With PBEsol, we obtain for GaInAsSb (space group Pmm2) (+1% uniaxial strain along [010]) a calculated band gap of 0.00 eV.
Calculations on KLaHfTiO6 (space group F-43m) (12 GPa) with r²SCAN yield a volume of 12.1 Å^3/atom.
With PBE, we obtain for Pb2ZrTiO6 (space group P4/mmm) (initial space group Cmmm) a volume of 13.6 Å^3/atom.
With PBE, we obtain for rutile-type ZrO2 (under biaxial strain of +2.4% in the (100) plane, other dimensions fixed) an average nearest-neighbor distance ⟨dNN⟩ of 2.151 Å, a distance from oxygen to the closest atom in its first coordination shell of 2.151 Å and a longest O–neighbour distance in the first coordination sphere of 2.156 Å.
Calculations on HfZrSi2O8 (space group I-4m2) (+2.4% uniaxial strain along [100]) with PBE yield a calculated band gap of 4.59 eV.
Calculations on CsGeI3 (space group R3m) (+1% biaxial strain in the (11-20) plane) with optB86b-vdW yield a direction-averaged hole mass mh (harmonic mean) of 0.164 m_e.
Calculations on Sr3ZrTiO7 (space group I4mm) with rigid-ion Morse (force field) yield a volume of 14.3 Å^3/atom.
With MACE-MPA-0 (machine-learned potential), we obtain for KCo2Mg9 (space group P6/mmm) a lowest zone-centre optic mode frequency (negative when imaginary) of 51.30 cm⁻¹.
With rSCAN, we obtain for GaAl4P5 (space group Cm) (remark: doubtful: it includes the strain energy of another functional's geometry) a heat of formation of -0.72 eV atom⁻¹.
Calculations on rocksalt NaBr (2 GPa) with AM05 yield a calculated lowest direct bandgap of 4.312 eV. In experiments on NaBr (NaCl structure, Fm-3m) at ambient pressure, the band gap is 7.5 eV (approximate value).
Calculations on InS (space group C2/m) with PBE+D3(BJ) yield a volume of 23.0 Å^3/atom. In experiments on InS (Pnnm), the volume is 23.29 Å³/atom (diffraction).
With PBEsol, we obtain for Cd5ZnS5Se (space group P2) (-3% uniaxial strain along [001]) a volume of 24.1 Å^3/atom.